First-principles data

## W2OsGa (P4/nmm)
r2SCAN results
calculated energy gap: 0.00 eV

## CaMgCl₄ (I4₁/a)
HSE06 results
calculated energy gap: 6.76 eV

## Pt13Ag2Au3B2 (P31m)
r2SCAN results
calculated energy gap: 0.00 eV

## Ga₂AlN₃ (Imm2)
HSE06 results
calculated energy gap: 3.77 eV
lab value: Ga2AlN3 (alloy, P63mc): band gap 4.09 eV (film, photoluminescence peak)

## K₂CdO₂ (Pbcn)
HSE06 results
calculated energy gap: 2.73 eV

## Cd2ZnBeTe4 (I-4)
HSE06 results
calculated energy gap: 2.24 eV

## Ga₂SiSe₅ (C222₁)
HSE06 results
calculated energy gap: 1.76 eV

## GaF3 (R-3c)
r²SCAN+rVV10 results
calculated energy gap: 6.28 eV
lab value: band gap 9.8 eV

## Li₃₁MnPO₇Cl₁₆ (P4mm)
HSE06 results
calculated energy gap: 3.66 eV

## Ag₂BiBrF₄ (C2/m)
HSE06 results
calculated energy gap: 2.19 eV

## Lu₄C₃ (I4̄3d)
HSE06 results
calculated energy gap: 1.15 eV

## ZnSO₄ (Pnma)
HSEsol results
calculated energy gap: 6.31 eV

## Ho2MgZrO6 (P21/c)
HSE06 results
remark: 4f levels left out
calculated energy gap: 6.32 eV

## SrCaHf2O6 (R-3)
HSE06 results
calculated energy gap: 6.44 eV

## YSbSi₂As₈Te₆ (P3)
DD-r²SCANH with spin-orbit coupling results
calculated energy gap: 1.56 eV

## Be₂InAsTe₂ (Cmc2₁)
HSE06 results
calculated energy gap: 2.10 eV

## Cu2MgGeSe4 (Pmn21)
HSE06 results
calculated energy gap: 1.33 eV

## Y₈C₃ (R3̄m)
r²SCAN+D4 results
calculated energy gap: 0.00 eV

## Ba6Sr4V6O25 (P1)
HSE06 results
calculated energy gap: 3.68 eV

## Bi₂HgO₄ (C2/m)
HSE06 results
calculated energy gap: 3.38 eV

## CaTi₃O₇ (Pnma)
r2SCAN results
calculated energy gap: 3.32 eV

## Ag₇NiAl₇SiTe₁₆ (P2)
HSEsol results
calculated energy gap: 0.00 eV

## MgRu₈Zn (P2/m)
r2SCAN results
calculated energy gap: 0.00 eV

## Ba₉Hg₂Te₉ (I4/mmm)
G0W0 with spin-orbit coupling results
calculated energy gap: 1.91 eV

## Ba₂GeSi₃ (Pnma)
HSE06 results
calculated energy gap: 1.24 eV

## Tl₂Sr₃O₄ (P3̄m1)
HSE06 results
calculated energy gap: 2.77 eV

## Hf15Ti7WMoO48 (Cmm2)
r²SCANh results
calculated energy gap: 1.70 eV

## Ga₅V₄O₁₆(PO₄)·H₂O (P1)
DD-RSH-CAM with spin-orbit coupling results
calculated energy gap: 8.01 eV

## Ga₂Ge₂AsTe (P3̄m1)
G0W0 with spin-orbit coupling results
calculated energy gap: 0.68 eV

## Ti13W2O32 (C2)
DD-r²SCANH with spin-orbit coupling results
calculated energy gap: 2.80 eV

## Mg₇TiO₉ (I4/mcm)
HSE06 results
calculated energy gap: 5.33 eV

## Li₁₀Lu₁₀O₁₉ (C2)
HSE06 results
calculated energy gap: 2.76 eV